Computed values

Q: What does DFT (r2SCAN) give for Pt3 Zn1 Zr2 [R-3m, no. 166]?
A: The maximum local magnetic moment is 0.37 μB, the Js is 0.12 T, the abs((N_↑ − N_↓)/(N_↑ + N_↓)) at EF is 16 % and the energy of the lowest non-ferromagnetic order relative to the ferromagnetic state is 6 meV per magnetic atom.

Task: estimate the DFT (r2SCAN) result for F1 Gd1 Se1 [P4/nmm, no. 129].
Answer: maximum local magnetic moment 6.93 μB, Js 1.49 T and energy of the lowest non-ferromagnetic order relative to the ferromagnetic state 1 meV per magnetic atom

Task: estimate the r²SCAN+rVV10 result for Br1 Cl7 Ru1 [P-1, no. 2].
Answer: maximum local magnetic moment 1.17 μB, Js 0.00 T and energy of the lowest non-ferromagnetic order relative to the ferromagnetic state -1 meV per magnetic atom

Q: What does DFT (r2SCAN) give for Mn1 Ti1 V1 [P4mm, no. 99]?
A: The maximum local magnetic moment is 2.87 μB, the Js is 0.02 T and the abs((N_↑ − N_↓)/(N_↑ + N_↓)) at EF is 8 %.

Task: estimate the DFT (r2SCAN) result for Fe1 H2 Ti1 [Cmmm, no. 65].
Answer: maximum local magnetic moment 1.71 μB, Js 0.00 T, abs((N_↑ − N_↓)/(N_↑ + N_↓)) at EF 0.0 % and energy of the lowest non-ferromagnetic order relative to the ferromagnetic state -108 meV per magnetic atom

Q: What does DFT (PBE) give for 2H-BaCoO3 [P63/mmc]?
A: The maximum local magnetic moment is 0.76 μB, the Js is 0.17 T, the abs((N_↑ − N_↓)/(N_↑ + N_↓)) at EF is 100 % and the energy of the lowest non-ferromagnetic order relative to the ferromagnetic state is 0.0 meV per magnetic atom.
Experiment gives it an ordered moment of 0.53 μB (hexagonal, chains of face-sharing CoO6 octahedra, for Co, neutron powder diffraction).

Task: estimate the DFT (r2SCAN) result for F18 K3 Ti4 [R3, no. 146] (remark: the magnetic order is undecided).
Answer: maximum local magnetic moment 0.19 μB, Js 0.03 T and abs((N_↑ − N_↓)/(N_↑ + N_↓)) at EF 100 %

Task: estimate the r²SCAN+rVV10 result for Br9 Cs1 Tc2 [P-6m2, no. 187].
Answer: maximum local magnetic moment 2.04 μB and Js 0.00 T